First-principles data

r²SCAN run on YAl2Si2 (space group P-3m1), at p = 8 GPa finished: lowest optical phonon frequency at Γ (imaginary shown as negative) = 169.3 cm^-1
GGA-PBE run on MgIn (space group P4/mmm), +2% biaxial strain in the (110) plane, other dimensions held finished: N(E) within ~0.2 eV of EF = 0.434 states/eV per atom, Fermi-surface average of vF = 12.37 10⁵ m/s, strain energy per atom = 5.185 meV atom⁻¹, average in-plane stress (tensile positive) = 1.720 GPa
GGA-PBEsol run on cubic Laves phase CaAl2, at p = 0.5 GPa (remark: without LO-TO splitting) finished: top zone-centre optical mode = 366 cm^-1
optB86b-vdW run on cubic GeTiO3 finished: atomic volume = 12 A^3/atom
r²SCAN+rVV10 run on rhombohedral graphite (carbon), initial symmetry C2/m finished: incompressibility = 166 GPa [observed: C (diamond, Fd-3m): bulk modulus 443 GPa]
GGA-PBEsol run on Nb4C3 (space group R-3m), under uniaxial strain of -1.5% in the [11-20] direction (remark: doubtful: the cells may differ in a second way, such as a distortion that only some of them made, so their differences needn't come from the stated change) finished: unit cell dimension c = 30.50 Å, theoretical density = 7.970 g cm⁻³, average distance from each atom to its closest neighbor = 2.170 Å, shortest Nb–neighbor distance in the first coordination shell = 2.137 Å, distance from Nb to its farthest first-shell neighbor = 2.238 Å, average transverse strain = 0.410 % [observed: unstrained Nb4C3 (laitakarite type, R-3m): a = 3.14, c = 30.1 Å]
GGA-PBE run on tetragonal bismuth titanate, initial symmetry I4/mmm finished: calculated minimum direct energy gap = 2.169 eV
PET-OMat-S (machine-learned potential) run on Li2NiTiS4 (space group P2/m) finished: Hill shear modulus = 31.60 GPa, polycrystalline Young's modulus (Hill) = 79.09 GPa
rev-vdW-DF2 run on WNb2ReS8 (space group Pmm2), biaxially strained by -3% in the (001) plane, cell otherwise fixed finished: N(E) within ~0.4 eV of EF = 0.281 states/eV per atom, strain energy per atom = 17.79 meV atom⁻¹, average in-plane stress (tensile positive) = -5.362 GPa
SevenNet-l3i5 (machine-learned potential) run on ScPb2SbO6 (space group Fm-3m), -1% equibiaxial strain in (111) (remark: doubtful: the cells may differ in a second way, such as a distortion that only some of them made, so their differences needn't come from the stated change) finished: atomic volume = 14 A^3/atom
SevenNet-l3i5+D3(BJ) (machine-learned potential) run on ordered Hf0.5Ti0.5O2 (space group P21/m), +3.6% strain along [010], no Poisson relaxation finished: strain energy per atom = 9.130 meV atom⁻¹, uniaxial stress σ (positive in tension) = 7.116 GPa
GGA-PBEsol run on vanadium diselenide, two-dimensional (2D) nanosheet finished: lattice parameter along the a axis = 3.265 Å, average distance from each atom to its closest neighbor = 2.462 Å, thickness between the outermost atoms = 3.167 Å, shortest V–neighbor distance in the first coordination shell = 2.462 Å, distance from V to its farthest first-shell neighbor = 2.462 Å
r²SCAN run on Ag2Cu2Al (space group Immm), +2.4% biaxial strain in the (100) plane, other dimensions held finished: N(E) within ~0.2 eV of EF = 0.266 states/eV per atom, average in-plane stress (tensile positive) = 5.580 GPa
GGA-PBE run on SnSSe, two-dimensional (2D) nanosheet, strained +3% along both in-plane axes (remark: doubtful) finished: electron affinity χ = 5.3 eV
GGA-PBE run on tin nitride (space group P31c) finished: CBM effective mass = 0.10 m₀
WC run on SrSi2 (space group P4132) finished: atomic volume = 23 A^3/atom [observed: volume 23.04 Å³/atom (diffraction)]